We ran DFT (PBE) on YScAlN3 (space group I4mm) and found that its calculated smallest direct gap is 0.583 eV.
We ran HSEsol on SrPbZr2O6 (space group Amm2) and found that its calculated smallest direct gap is 4.543 eV.
When alpha-GeTe (space group R3m) (+2% biaxial strain in the (0001) plane) is calculated with DFT (PBEsol), the energy relative to the unstrained cell is 6.106 meV/atom and the mean in-plane stress, positive in tension is 1.927 GPa.
When tungsten mononitride (space group P6_3mc) is calculated with PET-OMat-S (machine-learned potential), the bulk modulus is 300 GPa. Experiment gives WN (P-6m2) a bulk modulus of 342 GPa (powder, hydrostatic volume compression).
We ran HSEsol on GST225 (space group Cm) (biaxial ε∥ = -2%, (001) plane) and found that its calculated band gap is 0.00 eV. Experiment gives unstrained Ge2Sb2Te5 (hexagonal, P-3m1) an optical gap of 0.5 eV.
We ran r2SCAN meta-GGA on Cd2Hg3ZnTe6 (space group P3m1) (30% unlike-species pairs, P3m1 ordering) and found that its density is 6.687 g/cm³, its mean distance to the nearest neighbour is 2.794 Å, its lattice constant a is 4.595 Å and its lattice constant c is 45.03 Å.
We ran r2SCAN meta-GGA on HgZnS2 (space group P6_3mc) (ε_[11-20] = +0.8%, uniaxial) and found that its energy relative to the unstrained cell is 0.262 meV/atom and its uniaxial stress, positive in tension is 0.464 GPa.
When gamma-TiCu (space group P4/nmm) (-0.5% biaxial strain in the (100) plane) is calculated with DFT (PBE) (remark: doubtful: it includes the strain energy of another functional's geometry), the energy relative to the unstrained cell is 2.375 meV/atom.
When ReIrCu2N6 (space group R-3) (under 4 GPa) is calculated with DFT-LDA, the density of states within about 0.2 eV of the Fermi level is 0.567 states/eV per atom.
We ran MEAM (force field) on MnFeCo2Ni4 (space group Pmm2) (+3.6% uniaxial deformation along [001], cell otherwise fixed) and found that its energy relative to the unstrained cell is 11.57 meV/atom and its uniaxial stress, positive in tension is 8.848 GPa.
We ran DFT (PBE) on Co2Ni2GeSi (space group P-6m2) (in the unit cell of Ir2Ni2GeSi) and found that its mean distance to the nearest neighbour is 2.420 Å and its mean distance from the Co site to its 14 nearest neighbours is 2.704 Å.
When Cu3PS3 (space group R3c) is calculated with PET-OMat-S (machine-learned potential), the elastic constant C44 is 19.52 GPa, the Poisson's ratio (Hill average) is 0.302, the longitudinal speed of sound in a polycrystal is 4.156 km/s, the transverse speed of sound in a polycrystal is 2.212 km/s and the elastic Debye temperature is 282.3 K.